Simulation summary

Formula	Space group	Functional	V/N [Å³ per atom]	measured
Cu6AuO8	Immm	DFT (r2SCAN)	11.5	-
Ru2Al2Si	No. 139	DFT (r2SCAN)	13.1	-
Sr4AgO4(O2)	No. 15	DFT (r2SCAN)	15.5	-
CaSO4	No. 180	r²SCAN+rVV10	14.6	volume 14.72 Å³/atom (diffraction)
CsNb4O10	No. 14	DFT (r2SCAN)	17.8	-
Li20Sr10GeSi8O36(O2)2	No. 1	hybrid DFT (HSE06)	11.4	-
In16Mo7SeO48	Cmmm	r²SCANh	12.1	-
Zr2Ag2Al	I4/mmm	DFT (r2SCAN)	19.0	-
Zr5Ir3Au7	No. 107	DFT (r2SCAN)	18.1	-
HfTa2ON4	Cmcm	hybrid DFT (HSE06)	13.3	-
YbNiSn	No. 62	DFT (r2SCAN)	20.0	volume 19.56 Å³/atom (diffraction)
CsNaBa2Hg2Te2Se2F2	No. 12	DFT (r2SCAN)	31.2	-
BaAc2GeSe2	Pmma	r²SCAN+rVV10	34.2	-
PdCuBe4	F-43m	r²SCAN+rVV10	9.3	-
LaB5C3NH3	No. 8	hybrid DFT (HSE06)	9.2	-
LiReO4	No. 137	DFT (r2SCAN)	14.8	LiReO4 (P-1): volume 14.47 Å³/atom (diffraction)
AgAsS2	R-3	r²SCAN+rVV10	22.7	volume 21.44 Å³/atom (diffraction)
LiAlGe2P4	Pc	DFT (r2SCAN)	20.3	-
La17ScZn17GeSi18	No. 25	DFT (r2SCAN)	22.3	-
KGa5Ge3Si12Se4	No. 164	r²SCAN+rVV10	23.2	-
beta-B2O3	No. 36	DFT (r2SCAN)	7.5	B2O3 (P3121): volume 9.05 Å³/atom (diffraction)
Mg3B2N4	No. 68	DFT (r2SCAN)	14.4	-
Nb4GeB4	No. 71	DFT (r2SCAN)	11.8	-
Al3TaW3N8	No. 63	DFT (r2SCAN)	9.6	-
Ba7CaO8	Fm-3m	DFT (r2SCAN)	20.4	-
Li2Ti9N12	C2/m	DFT (PBEsol)	9.9	-
Ti21W2O48	No. 38	r²SCAN+U	10.7	-
YFe2O5	No. 2	r²SCAN+U	11.7	-
LuNiAs	No. 216	DFT (r2SCAN)	17.6	-
Hg4Ge23	No. 223	DFT (r2SCAN)	22.5	-
CaRhAl	No. 62	DFT (r2SCAN)	19.3	-
Mg27Te16Se7S4	F-43m	r²SCAN+rVV10	23.2	-